compound; symmetry; system; method; remark; result; experiment
dicesium tin hexaiodide; Fm-3m, cubic; -1.5% uniaxial strain along [111]; PET-OMat-S (machine-learned potential); -; average volume per atom 48.5 Å³ per atom; unstrained Cs2SnI6 (Fm-3m): volume 43.67 Å³/atom (293 K, diffraction)
HgCoPb2O4; P4/mmm, tetragonal; -; rVV10; -; heat of formation -0.91 eV per atom; -
cubic diamond (carbon); -; +1.5% biaxial strain in the (111) plane; PBE; without LO-TO splitting; ω_max(Γ) 1285 cm^-1; unstrained C (diamond, Fd-3m): highest zone-centre phonon 1332 cm⁻¹ (single crystal, T2g, Raman)
MgSr2B2O6; C2/m, monoclinic; +0.75% biaxial strain in the (010) plane; PBE; -; "distance from O to its farthest first-shell neighbor 1.399 angstrom; strain perpendicular to the (010) plane -0.292 %"; -
chalcopyrite LiInS2; I-42d; -; PET-OMat-S+D3(BJ) (machine-learned potential); -; average volume per atom 22.1 Å³ per atom; LiInS2 (Pna21): volume 22.43 Å³/atom (diffraction)
Cs4H4Se3SO16; P1, triclinic; -; PBEsol; -; distance from S to its farthest first-shell neighbor 1.577 angstrom; -
WPF; P-6m2, hexagonal; -; LDA; -; heat of formation -0.56 eV per atom; -
VW3S4Se4; P-6m2, hexagonal; -; PBE; -; "near-Fermi-level density of states (DOS, window half-width ≈ 0.4 eV) 0.218 states/eV per atom; DOS spin polarization near EF -22.88 %; maximum atom-resolved spin moment 0.546 μB"; -